First-principles data

Compound, Space group, Case, Theory, Volume per atom [Å^3/atom], measured
GaMoTi2, "P4/mmm, no. 123", -, r²SCAN+SOC, 15.7, -
Pt, Fm-3m, -, r²SCAN+SOC, 15.3, volume 15.08 Å³/atom (diffraction)
W5TaTi2, "C2/m, no. 12", -, r²SCAN, 16.1, -
M-yttrium orthotantalate, "C2/c, no. 15", at 1.5 GPa, PBEsol, 12.0, YTaO4 (P2/c) at ambient pressure: volume 12.22 Å³/atom (diffraction)